* LiCaRu4P4 [Cmmm]: r²SCAN volume per atom 15.3 A^3/atom
* ZrIrSn [F-43m]: r²SCAN volume per atom 21.5 A^3/atom; vs expt.: ZrIrSn (P-62m): volume 18.88 Å³/atom (diffraction)
* Cu₂HfI₆ [P3̄, trigonal]: rev-vdW-DF2 volume per atom 33.9 A^3/atom
* Pt₂InSn [Pmmn, orthorhombic]: r²SCAN volume per atom 20.3 A^3/atom
* RhF₃ [R3̄c, rhombohedral]: r2SCAN+rVV10 volume per atom 11.4 A^3/atom; vs expt.: volume 11.64 Å³/atom (diffraction)
* BaMg₃PbBiF [P4/nmm, tetragonal]: r²SCAN volume per atom 26.7 A^3/atom
* AlGe14VO32 [Cmmm]: r2SCAN+rVV10 volume per atom 9.2 A^3/atom
* K2CN2 [C2/m]: r²SCAN volume per atom 17.9 A^3/atom
* hexagonal InGaO3 [P63/mmc]: HSE volume per atom 11.5 A^3/atom; vs expt.: volume 11.42 Å³/atom (diffraction)
* TiV₂Ru₅Ge₂ [P4/nmm, tetragonal]: r²SCAN volume per atom 13.5 A^3/atom
* Be3Al2Si6O18 [P6/mcc]: GGA-PBEsol volume per atom 11.8 A^3/atom; vs expt.: volume 11.63 Å³/atom (diffraction)
* RbBaBiF₆ [Imm2, orthorhombic]: r²SCAN volume per atom 18.4 A^3/atom
* MoNiSi [Pnma, orthorhombic]: r²SCAN volume per atom 12.6 A^3/atom
* delta-K₃AlF₆: r²SCAN volume per atom 15.6 A^3/atom
* PdInCl7 [P-1], no spin: r2SCAN+rVV10 volume per atom 25.0 A^3/atom
* TlAlS2 [C2/m]: HSE volume per atom 27.7 A^3/atom